Simulation summary

The (100) surface of PtSnSe [Pca21] (6.3 Å film) was studied in HSEsol+SOC, where its calculated E_g equals 0.45 eV. Within PET-OMat-S (machine-learned potential), a (11-20)-oriented SrCuAs surface [P-6m2, hexagonal] (10.4 Å film) is found to have a γ_surf of 0.83 J/m². Within HSE12, Cd substituting for Sb in Sn4SbAs2 [I-42m] (1 in 5) is found to have an electronic DOS in a window of about ±0.4 eV centered on the Fermi energy of 0.162 states/eV per atom. La4PtSeS2 [P2/m, monoclinic] was studied in GAM, where its electronic DOS in a window of about ±0.4 eV centered on the Fermi energy equals 1.197 states/eV per atom. Within HSE, a (001)-oriented FeZn2 surface [Cmcm, orthorhombic] (10.5 Å film) (remark: doubtful: it includes the strain energy of another functional's geometry) is found to have a γ_surf of 1.17 J/m². Within r²SCAN, CsCl-type TmCd [Pm-3m] is found to have an atomic volume of 25.9 Å³/atom. Measurements on TmCd (Pm-3m) find a volume of 24.21 Å³/atom (diffraction). Within rev-vdW-DF2, La3Sc2Ge3 [P63/mcm, hexagonal] is found to have an electronic DOS in a window of about ±0.4 eV centered on the Fermi energy of 1.028 states/eV per atom. The (010) surface of Cu2GeS3 [Fdd2] (16.7 Å film) was studied in HSE12s, where its electron affinity χ equals 4.33 eV. Within DFT-LDA, a H-on-O substitution (site 3 of 4) in CaGa4O7 [C2/c, monoclinic] (1 in 14) is found to have a calculated largest gap near E_F of 2.684 eV and a calculated energy of the lowest unoccupied state relative to the highest occupied state of 0.000 eV. Y2SSe2 [Immm] was studied in GGA-PBEsol, where its electron effective mass m* equals 0.39 m₀. Within AM05, a (010)-oriented AuAg4Sn surface [Amm2, orthorhombic] (9.2 Å film) is found to have a work function of 4.18 eV. Mg4RhAu2Ag [R-3m, rhombohedral] was studied in r²SCAN, where its electronic DOS in a window of about ±0.4 eV centered on the Fermi energy equals 0.312 states/eV per atom. A Tl-on-In substitution in ScPtPdIn [F-43m, cubic] (1 in 8) was studied in r2SCAN+SOC, where its electronic DOS in a window of about ±0.4 eV centered on the Fermi energy equals 0.461 states/eV per atom. Within GGA-PBEsol, a (0001)-oriented Au3ZnSn3 surface [R-3, rhombohedral] (11.5 Å film) is found to have a γ_surf of 0.40 J/m². The (101) surface of LaPd4In2 [I4/mmm] (8.7 Å film) was studied in optB88-vdW (remark: doubtful: it includes the strain energy of another functional's geometry), where its γ_surf equals 1.14 J/m². a (100)-oriented Na2PtSe2 surface [Cmc21, orthorhombic] (3.7 Å film) was studied in HISS, where its calculated minimum direct energy gap equals 2.121 eV.